Calculated properties

We ran PBEsol on K2CsP (Fm-3m) (cell parameters taken from RbK2P) (remark: without LO-TO splitting) and found that its highest phonon wavenumber at q = 0 (without LO–TO splitting) is 135 1/cm.

When BiSeBr (P2_1/m) is calculated with r2SCAN+D3(BJ) (remark: without LO-TO splitting), the highest phonon wavenumber at q = 0 (without LO–TO splitting) is 183 1/cm. Measurements on BiSeBr (Pnma) find a highest zone-centre phonon of 180 cm⁻¹ (film, Raman).

We ran SevenNet-0 (machine-learned potential) on GaNi4Nb (C2/m) ((010) in-plane biaxial strain of -1%) (remark: without LO-TO splitting) and found that its highest phonon wavenumber at q = 0 (without LO–TO splitting) is 251 1/cm.

We ran HSE06 on SrNbNO2 (Ima2) (remark: without LO-TO splitting) and found that its highest phonon wavenumber at q = 0 (without LO–TO splitting) is 986 1/cm.

We ran GFN1-xTB (tight binding) on Ga4PAs2Sb (I-4) (under uniaxial strain of -3% in the [110] direction, other dimensions fixed) (remark: without LO-TO splitting) and found that its highest phonon wavenumber at q = 0 (without LO–TO splitting) is 316 1/cm.

We ran r2SCAN on SrCu2GaSn (Imm2) (remark: without LO-TO splitting) and found that its highest phonon wavenumber at q = 0 (without LO–TO splitting) is 203 1/cm.

When In2P3N5 (I-4m2) (under 2 GPa) is calculated with HSE06 (remark: without LO-TO splitting), the highest phonon wavenumber at q = 0 (without LO–TO splitting) is 532 1/cm.

We ran LDA on Zr2Co (I4/mmm) (remark: without LO-TO splitting) and found that its highest phonon wavenumber at q = 0 (without LO–TO splitting) is 227 1/cm.

We ran PBEsol on SrCaHf2O6 (Imm2) (remark: without LO-TO splitting) and found that its highest phonon wavenumber at q = 0 (without LO–TO splitting) is 802 1/cm.

When AlGeTe3 (P-31m) is calculated with rev-vdW-DF2 (remark: without LO-TO splitting), the highest phonon wavenumber at q = 0 (without LO–TO splitting) is 279 1/cm.

When Al4InN2P3 (R3m) ((10-10) in-plane biaxial strain of +1%) is calculated with SevenNet-l3i5 (machine-learned potential) (remark: without LO-TO splitting), the highest phonon wavenumber at q = 0 (without LO–TO splitting) is 648 1/cm.

We ran HSE06 on Al2Co3W (P4/mmm) ((001) in-plane biaxial strain of +0.75%) (remark: without LO-TO splitting) and found that its highest phonon wavenumber at q = 0 (without LO–TO splitting) is 428 1/cm.